Simulation summary

trigonal ordered Zr<sub>0.5</sub>Ti<sub>0.5</sub>S<sub>2</sub> [P-3m1], under biaxial strain of +2% in the (0001) plane; HSE06 (remark: doubtful: the step to a band edge, which was taken from another method's bands, may not hold here); calculated minimum direct band gap: 0.971 eV
hexagonal NaNbS<sub>2</sub> [P6<sub>3</sub>/mmc]; HSE06@PBE; calculated minimum direct band gap: 1.898 eV
cubic HfO2 [Fm-3m], at 6 GPa; HSE06@PBE; calculated minimum direct band gap: 5.563 eV; vs observed: HfO2 (monoclinic, P21/c) at ambient pressure: smallest direct gap = 5.61 eV (powder, 300 K, diffuse reflectance)
monoclinic YScTa<sub>2</sub>O<sub>8</sub> [C2], at the lattice parameters of YLuTa<sub>2</sub>O<sub>8</sub>; PBE; calculated minimum direct band gap: 3.850 eV
orthorhombic YInAl<sub>2</sub>N<sub>4</sub> [Pmmm]; WC; calculated minimum direct band gap: 1.153 eV
SnSi3O8 [P-4m2]; PBE0@PBE; calculated minimum direct band gap: 6.336 eV
orthorhombic ZnTiO<sub>3</sub> [Pna2<sub>1</sub>], +3% biaxial strain parallel to (001), zero out-of-plane strain; LDA+U; calculated minimum direct band gap: 3.222 eV; vs observed: unstrained ZnTiO3 (R-3): band gap = 3.1 eV
cubic ordered Sc<sub>0.75</sub>In<sub>0.25</sub>N [Pm-3m]; HSE06; calculated minimum direct band gap: 1.753 eV
tetragonal KNaLi<sub>2</sub>Se<sub>2</sub> [P4mm], under biaxial strain of +1% in the (001) plane; SCAN; calculated minimum direct band gap: 2.745 eV
rhombohedral Li<sub>2</sub>TaNbS<sub>6</sub> [R3], under biaxial strain of -2% in the (0001) plane; HSE06@PBE; calculated minimum direct band gap: 1.749 eV
rhombohedral Li<sub>2</sub>SbNbO<sub>6</sub> [R-3], ε_[11-20] = +1%, uniaxial; HSE06@PBE; calculated minimum direct band gap: 5.183 eV
monoclinic In<sub>4</sub>GaAlAs<sub>6</sub> [Cm], under 4 GPa pressure; r2SCANh; calculated minimum direct band gap: 1.260 eV